Calculated properties

rock-salt TiC (Fm-3m), +0.75% biaxial strain in the (001) plane; GGA-PBEsol; density ρ 4.964 g/cm^3; nearest-neighbor distance averaged over all atoms 2.140 Å; shortest C–neighbor distance in the first coordination shell 2.140 Å; longest C–X distance (X = first-shell neighbor) 2.163 Å; (001) out-of-plane strain -0.340 % [lab value: unstrained TiC (NaCl type, Fm-3m): density 4.938 g/cm³ (X-ray density)]
IrRu (P-3m1); GGA-PBE; density ρ 17.20 g/cm^3; nearest-neighbor distance averaged over all atoms 2.655 Å; length of lattice vector a 2.738 Å; lattice parameter c 8.722 Å; ⟨d⟩ from the Ir site to its 12 NNs 2.735 Å
Ag4Ni3 (I4/mmm); GGA-PBEsol; density ρ 10.35 g/cm^3; nearest-neighbor distance averaged over all atoms 2.570 Å; length of lattice vector a 2.761 Å; lattice parameter c 25.56 Å; ⟨d⟩ from the Ag site to its 12 NNs 2.768 Å
Ti2CN (P-6m2); GGA-PBEsol; density ρ 4.465 g/cm^3; nearest-neighbor distance averaged over all atoms 2.034 Å; length of lattice vector a 3.523 Å; lattice parameter c 4.213 Å; ⟨d⟩ from the Ti site to its 4 NNs 2.052 Å
GaNiV2N (P4/mmm); GGA-PBEsol; density ρ 7.164 g/cm^3; nearest-neighbor distance averaged over all atoms 2.075 Å; length of lattice vector a 3.856 Å; lattice parameter c 3.808 Å; ⟨d⟩ from the V site to its 2 NNs 1.928 Å
B82 InNi2; r2SCAN meta-GGA; density ρ 9.418 g/cm^3; nearest-neighbor distance averaged over all atoms 2.508 Å; length of lattice vector a 4.268 Å; lattice parameter c 5.190 Å; ⟨d⟩ from the In site to its 11 NNs 2.663 Å [lab value: a = 4.179, c = 5.131 Å (β, InNi2 type)]
PbSi11 (P3m1); GGA-PBEsol; density ρ 3.357 g/cm^3; nearest-neighbor distance averaged over all atoms 2.369 Å; length of lattice vector a 3.902 Å; lattice parameter c 19.36 Å; ⟨d⟩ from the Pb site to its 4 NNs 2.587 Å
SnMo2WSe8 (P-6m2); PBE+D3(BJ); density ρ 7.459 g/cm^3; nearest-neighbor distance averaged over all atoms 2.596 Å; length of lattice vector a 3.335 Å; lattice parameter c 26.04 Å; ⟨d⟩ from the Sn site to its 6 NNs 2.766 Å
Y2PICl2 (Pmmm); GGA-PBEsol; density ρ 3.982 g/cm^3; nearest-neighbor distance averaged over all atoms 2.768 Å; length of lattice vector a 5.476 Å; unit cell dimension b 5.478 Å; lattice parameter c 5.653 Å; ⟨d⟩ from the I site to its 2 NNs 2.826 Å
NbSi2CGe2 (P3m1); GGA-PBE; density ρ 5.330 g/cm^3; nearest-neighbor distance averaged over all atoms 2.206 Å; length of lattice vector a 3.123 Å; lattice parameter c 11.30 Å; ⟨d⟩ from the Nb site to its 10 NNs 2.946 Å
CoPtGeSi (P21); GGA-PBE; density ρ 10.64 g/cm^3; nearest-neighbor distance averaged over all atoms 2.393 Å; length of lattice vector a 4.885 Å; unit cell dimension b 4.584 Å; lattice parameter c 5.018 Å; lattice angle β of the conventional cell 99.78 deg
AlNb3C2 (P63/mmc); GGA-PBE; density ρ 6.757 g/cm^3; nearest-neighbor distance averaged over all atoms 2.307 Å; length of lattice vector a 3.122 Å; lattice parameter c 19.20 Å; mean first-shell distance at the Nb site 2.209 Å
InAlGe (P63/mmc); GGA-PBEsol; density ρ 5.438 g/cm^3; nearest-neighbor distance averaged over all atoms 2.755 Å; length of lattice vector a 4.382 Å; lattice parameter c 7.874 Å; ⟨d⟩ from the Al site to its 3 NNs 2.530 Å
CuLi4F5 (I4/mmm); GGA-PBEsol; density ρ 3.367 g/cm^3; nearest-neighbor distance averaged over all atoms 1.985 Å; length of lattice vector a 2.914 Å; ⟨d⟩ from the Cu site to its 4 NNs 2.061 Å
SrO (P4/nmm); PBE+D3(BJ); density ρ 5.131 g/cm^3; nearest-neighbor distance averaged over all atoms 2.447 Å; length of lattice vector a 4.431 Å; lattice parameter c 3.417 Å; ⟨d⟩ from the Sr site to its 4 NNs 2.447 Å [lab value: SrO (rock-salt, Fm-3m): density 5.1 g/cm³]
LuAlO3 (P3m1); GGA-PBE; density ρ 6.809 g/cm^3; nearest-neighbor distance averaged over all atoms 1.931 Å; length of lattice vector a 3.255 Å; lattice parameter c 6.644 Å; ⟨d⟩ from the Al site to its 4 NNs 1.871 Å [lab value: LuAlO3 (perovskite, Pnma): density 8.34 g/cm³ (single crystal)]
Mg2Zn2TeSe3 (Fmm2); GGA-PBE; density ρ 4.212 g/cm^3; nearest-neighbor distance averaged over all atoms 2.549 Å; length of lattice vector a 8.435 Å; unit cell dimension b 8.474 Å; lattice parameter c 12.00 Å; ⟨d⟩ from the Mg site to its 4 NNs 2.636 Å
AgLi3Nd2 (R-3m); GGA-PBEsol; density ρ 5.223 g/cm^3; nearest-neighbor distance averaged over all atoms 2.966 Å; length of lattice vector a 5.558 Å; lattice parameter c 14.88 Å; ⟨d⟩ from the Nd site to its 16 NNs 3.399 Å
Cr (Fm-3m); GGA-PBEsol; density ρ 7.527 g/cm^3; nearest-neighbor distance averaged over all atoms 2.532 Å; length of lattice vector a 3.580 Å; minimum Cr–neighbor distance d_min 2.532 Å [lab value: a = 3.68 Å (diffraction); Cr (Im-3m): density 7.19 g/cm³ (at STP)]
Sc2Ge2Te5 (P-3m1), P-3m1 ordered phase, 43% dissimilar pairs; rev-vdW-DF2; density ρ 5.612 g/cm^3; nearest-neighbor distance averaged over all atoms 2.876 Å; length of lattice vector a 4.119 Å; lattice parameter c 35.17 Å
Sn2Pd3Co3 (R3m); DFT-LDA; density ρ 10.88 g/cm^3; nearest-neighbor distance averaged over all atoms 2.503 Å; length of lattice vector a 4.292 Å; lattice parameter c 21.05 Å; mean first-shell distance at the Pd site 2.703 Å
Al4CuCdO8 (F-43m); GGA-PBEsol; density ρ 4.866 g/cm^3; nearest-neighbor distance averaged over all atoms 1.938 Å; length of lattice vector a 8.253 Å; ⟨d⟩ from the Cu site to its 4 NNs 1.999 Å
Li7AuO4 (R-3m); GGA-PBE; density ρ 3.332 g/cm^3; nearest-neighbor distance averaged over all atoms 1.830 Å; length of lattice vector a 6.052 Å; lattice parameter c 14.59 Å; ⟨d⟩ from the Au site to its 2 NNs 2.039 Å
Pb4S2SeTe (P3m1); GGA-PBEsol; density ρ 6.399 g/cm^3; nearest-neighbor distance averaged over all atoms 2.852 Å; length of lattice vector a 5.095 Å; lattice parameter c 12.69 Å; ⟨d⟩ from the Pb site to its 4 NNs 2.943 Å
Zr3SrO6 (P4/mmm); GGA-PBEsol; density ρ 5.544 g/cm^3; nearest-neighbor distance averaged over all atoms 2.200 Å; length of lattice vector a 4.092 Å; lattice parameter c 8.181 Å; mean first-shell distance at the Zr site 2.442 Å
In3Ga5N8 (P3m1); r2SCAN meta-GGA; density ρ 6.472 g/cm^3; nearest-neighbor distance averaged over all atoms 1.975 Å; length of lattice vector a 3.312 Å; lattice parameter c 21.74 Å; ⟨d⟩ from the In site to its 4 NNs 2.113 Å
PtCuIr (F-43m); GGA-PBEsol; density ρ 16.50 g/cm^3; nearest-neighbor distance averaged over all atoms 2.451 Å; length of lattice vector a 5.661 Å; ⟨d⟩ from the Ir site to its 4 NNs 2.451 Å
Ba2HfTiSe6 (Pmm2); GGA-PBE; density ρ 5.833 g/cm^3; nearest-neighbor distance averaged over all atoms 2.732 Å; length of lattice vector a 5.169 Å; unit cell dimension b 10.24 Å; lattice parameter c 5.243 Å; ⟨d⟩ from the Hf site to its 6 NNs 2.612 Å
CdMg3Se2Te2 (Pmmm); r2SCAN meta-GGA; density ρ 5.162 g/cm^3; nearest-neighbor distance averaged over all atoms 2.862 Å; length of lattice vector a 4.090 Å; unit cell dimension b 5.748 Å; lattice parameter c 8.189 Å; ⟨d⟩ from the Cd site to its 6 NNs 2.923 Å
GaSc2N3 (C2/m); DFT-LDA; density ρ 5.372 g/cm^3; nearest-neighbor distance averaged over all atoms 2.143 Å; length of lattice vector a 10.24 Å; unit cell dimension b 3.093 Å; lattice parameter c 8.746 Å; lattice angle β of the conventional cell 115.8 deg
VMnPb2O6 (Pmm2); GGA-PBEsol; density ρ 8.615 g/cm^3; nearest-neighbor distance averaged over all atoms 1.975 Å; length of lattice vector a 3.819 Å; unit cell dimension b 7.615 Å; lattice parameter c 4.085 Å; ⟨d⟩ from the Mn site to its 5 NNs 1.943 Å
GaIn3Sb4 (Amm2); GGA-PBEsol; density ρ 5.650 g/cm^3; nearest-neighbor distance averaged over all atoms 2.740 Å; length of lattice vector a 4.540 Å; unit cell dimension b 9.090 Å; lattice parameter c 12.84 Å; ⟨d⟩ from the In site to its 4 NNs 2.809 Å